## HfSnSe2S2, 2D sheet
LDA (VWN) results
calculated energy gap: 0.00 eV

## germanium(II) sulfide (GeS), 2D sheet
DFT-LDA results
E_vac − E_CBM: 3.51 eV

## diphosphorus triselenide (P2Se3), 2D sheet
DFT (PBE) results
remark: doubtful: it relaxed to a cell whose proportions differ from the given one's by over 8%
electron band mass: 1.23 m0

## GeSb2Se4, sheet, -0.75% biaxial strain in its plane
rev-vdW-DF2 results
remark: doubtful
E_vac − E_CBM: 5.62 eV

## rhombohedral Li4PdCdIn2 (R3m, rhombohedral)
DFT (PBE) results
ΔE_f: -0.39 eV/atom

## Cd5HgS3Se3 (Cm), +2% biaxial strain in the (001) plane
HSE06@PBE results
calculated energy gap: 1.31 eV

## monoclinic AgCrZrS4 (P2/m, monoclinic)
DFT (PBE) results
largest single-site spin moment (m_max): 2.664 μB

## CdInAlO4 (R3m), -1.6% biaxial strain in the (11-20) plane
DFT (PBEsol) results
remark: doubtful
directionally averaged hole effective mass (harmonic mean): 2.515 m0

## trigonal LaYLu2O6 (P-3m1, trigonal)
MACE-MPA-0 (machine-learned potential) results
remark: without LO-TO splitting
top zone-centre optical mode: 591 cm-1

## orthorhombic Mn2Co3O8 (Cmce, orthorhombic)
PBE+U results
magnetization M: 0.54 μB/atom

## tetragonal thallium gallium ditelluride (TlGaTe2) (I4/mcm, tetragonal)
DFT (PBEsol) results
elastic tensor component C44: 18.59 GPa
Poisson's ratio from the Hill-averaged bulk and shear moduli: 0.261
aggregate compressional wave velocity V_P: 2.618 km s⁻¹
aggregate shear-wave velocity V_S: 1.490 km s⁻¹
Θ_D (elastic): 159.6 K
measured: Debye temperature 155 K (TlSe type)

## InGaO3 (R3c)
DFT-LDA results
directionally averaged hole effective mass (harmonic mean): 1.488 m0

## hexagonal TiSiC2 (P63mc, hexagonal), uniaxially strained by +3% along [0001], zero transverse strain
GW (G₀W₀@PBE) results
calculated energy gap: 1.62 eV

## In6PAs2Sb3 (Pm)
DFT (PBEsol) results
lattice parameter along the a axis: 7.679 Å
cell length b: 4.431 Å
length of lattice vector c: 10.86 Å
density: 5.551 g/cm3
mean nearest-neighbour (NN) spacing: 2.656 Å
cell angle beta (conventional cell): 90.03 degrees

## trigonal GaAlPAs (P3m1, trigonal), biaxial ε_∥ = -1%, (0001) plane
DFT (PBEsol) results
directionally averaged hole effective mass (harmonic mean): 0.211 m0
energy difference ΔE with respect to the unstrained lattice: 2.575 meV atom⁻¹
average in-plane stress (tensile positive): -1.860 GPa

## monoclinic Al2GaN3 (Cm, monoclinic)
DFT (PBEsol) results
electron band mass: 0.27 m0

## orthorhombic Ba2ZrTiSe6 (Pmm2, orthorhombic), P = 1.5 GPa
DFT (PBE) results
volume per atom: 27.2 Å^3/atom

## tetragonal LaGeSn (I-4m2, tetragonal)
DFT (PBE) results
volume per atom: 27.8 Å^3/atom

## ScLuO3 (P3m1), -1% uniaxial strain along [1-100]
DFT (PBEsol) results
average transverse strain: 0.530 %

## InScO3 (P3m1)
GW (G₀W₀@PBE) results
calculated direct band gap: 3.366 eV

## tetragonal ordered Hf0.25Zr0.75O2 (P-4m2, tetragonal), biaxial ε_∥ = -1.5%, (001) plane
DFT (PBE) results
perpendicular strain ε_⊥ along the (001) normal: 0.699 %

## orthorhombic Sn3GeSi2N8 (Imm2, orthorhombic)
WC results
remark: doubtful: it includes the strain energy of another functional's geometry
ΔE_f: -0.36 eV/atom

## rhombohedral Ga2Al2Sb3As (R3m, rhombohedral)
MACE-MPA-0 (machine-learned potential) results
volume per atom: 28.4 Å^3/atom

## CuH (P63mc)
DFT (PBEsol) results
volume per atom: 7.8 Å^3/atom
measured: volume 8.36 Å³/atom (diffraction)

## RbF (Pm-3m)
DFT (PBE) results
remark: without LO-TO splitting
top zone-centre optical mode: 100 cm-1
measured: RbF (Fm-3m): highest zone-centre phonon 156 cm⁻¹ (far-infrared reflection)

## trigonal GaAlNAs (P3m1, trigonal)
LAK results
ΔE_f: -0.40 eV/atom

## rhombohedral LiSbTe2 (R3m, rhombohedral)
DFT (PBE) results
calculated energy gap: 0.37 eV

## tetragonal Sr2ZnH6 (I4/mmm, tetragonal)
DFT (PBEsol) results
calculated direct band gap: 2.498 eV

## rock salt hafnium monocarbide, biaxial ε_∥ = -0.5%, (001) plane
DFT (PBE) results
volume per atom: 12.4 Å^3/atom

## tetragonal Sc2Ru3Co3C2 (P-4m2, tetragonal)
DFT (PBE) results
volume per atom: 12.4 Å^3/atom

## monoclinic Ti2NbVO8 (Cm, monoclinic), biaxial ε_∥ = +1%, (001) plane
DFT (PBEsol) results
volume per atom: 12.3 Å^3/atom

## orthorhombic SrCaTi2O6 (Cmmm, orthorhombic), in the SrCaZr2O6 lattice
r2SCAN+D3(BJ)-ATM results
electron band mass: 0.71 m0